formula; space group; case; theory; remark; result; experimental value
Mg4ZnSe5; I4/m, no. 87; -; r2SCAN meta-GGA; -; cell volume per atom 20.2 Å3/atom; -
Mn2Co3Al; Cmmm; +0.75% biaxial strain in the (100) plane; GGA-PBEsol; -; cell volume per atom 11.2 Å3/atom; -
HfTi3C2As2; P3m1, no. 156; -; HSEsol+SOC; -; DOS within ~0.2 eV of EF 0.504 states/eV per atom; -
SrCaHgF6; Imm2; -; SevenNet-l3i5 (machine-learned potential); -; cell volume per atom 15.3 Å3/atom; -
Zn2Cd3Te5; I-4m2, no. 119; -; PET-OMat-S (machine-learned potential); -; lowest optical phonon frequency at Γ (imaginary shown as negative) 31.41 cm⁻¹; -
Ag2Cu3Al2; C2/m, no. 12; -3% uniaxial strain along [001]; PET-MAD-S 1.6 (machine-learned potential); -; cell volume per atom 13.8 Å3/atom; -
KHO; Cmc2_1, no. 36; -; GGA-PBEsol; -; cell volume per atom 13.2 Å3/atom; KHO (P21/c): volume 14.04 Å³/atom (diffraction)
Cs2GeF4Br2; I4/mmm; -; HSE12s; doubtful; mh* (harmonic average over directions) 3.111 m₀; -
Be3ZnSe3Te; Pm, no. 6; -; GGA-PBEsol; -; "transverse acoustic velocity vT in polycrystalline form 2.873 km/s; Debye temperature from elastic constants 353.1 K"; -
Mg2STe; I-42d; -; GW (G0W0@PBEsol); -; calculated minimum vertical band gap 3.737 eV; -
Ga2TaAsO8; Cmmm, no. 65; -; GGA-PBEsol; without LO-TO splitting; top zone-centre optical mode 853 cm⁻¹; -
Al2B3N4P; Imm2; -; HSE06 hybrid DFT; -; calculated band gap 1.90 eV; -